Formula  Symmetry  Functional  Bulk resistivity at room temperature [μΩ cm]  measured
ZrRe2  P63/mmc  r2SCAN meta-GGA  65.0  -
VW2Mo  F-43m  r2SCAN meta-GGA  4.3  -
Mg2Rh  I4/mmm  r2SCAN meta-GGA  6.1  -
DyRuAsO  P4/nmm  r2SCAN meta-GGA  28.0  -
Y4PdGa12  Im-3m  r2SCAN meta-GGA  27.0  -
SrHg3  P6_3/mmc  r2SCAN meta-GGA  40.0  -
Re3As7  Im-3m  r2SCAN meta-GGA  440.0  -
V3B2  P4/mbm  r2SCAN meta-GGA  9.7  resistivity = 19 μΩ cm
SrAu4Cd2  I4/mmm  r2SCAN meta-GGA  14.0  -
Mg4RuIrGe2  P-6m2  r2SCAN meta-GGA  29.0  -
gold (Au)  -  PBEsol+SOC  2.9  resistivity = 2.2 μΩ cm (fcc, 293 K)
TiTaC2  R-3m  r2SCAN meta-GGA  15.0  -
Cu7Ag  Fm-3m  r2SCAN meta-GGA  2.2  -
TmMgIn  P-62m  r2SCAN meta-GGA  27.0  -
HoZn3  Pnma  r2SCAN meta-GGA  35.0  -
PtAg3  Pm-3m  PBEsol+SOC  3.2  -
CaRh2Ge2  I4/mmm  r2SCAN meta-GGA  13.0  -
Cu2MnIn  Fm-3m  DFT (PBEsol)  9.0  -
LaMg2  P6_3/mmc  r2SCAN meta-GGA  150.0  -
YHf2N3  P-3m1  PBEsol+SOC  13.0  -
SrAuAl  P2_13  r2SCAN meta-GGA  32.0  -
super-Cmcm indium(III) antimonide  -  r2SCAN meta-GGA  28.0  -
tetratin triphosphide (Sn4P3)  R-3m  PBEsol+SOC  19.0  -
Mn3Pd5  Cmmm  DFT (PBEsol)  9.0  -
ordered Mg2IrGe0.5Si0.5  P-6m2  r2SCAN meta-GGA  11.0  -
MgCu2-type ScAl2  -  r2SCAN meta-GGA  16.0  -
BaPtP  P2_13  PBEsol+SOC  160.0  -
Ca6Mg2O  Fm-3m  r2SCAN meta-GGA  35.0  -
ZrVP  Pnma  r2SCAN meta-GGA  43.0  -
Zr3InN  Cmcm  r2SCAN meta-GGA  33.0  -
Ti7NbN8  Fm-3m  r2SCAN meta-GGA  27.0  -
full-Heusler YPd2Sn  -  PBEsol+SOC  94.0  resistivity = 70.45 μΩ cm (polycrystal, 300 K, ac van der Pauw four-probe)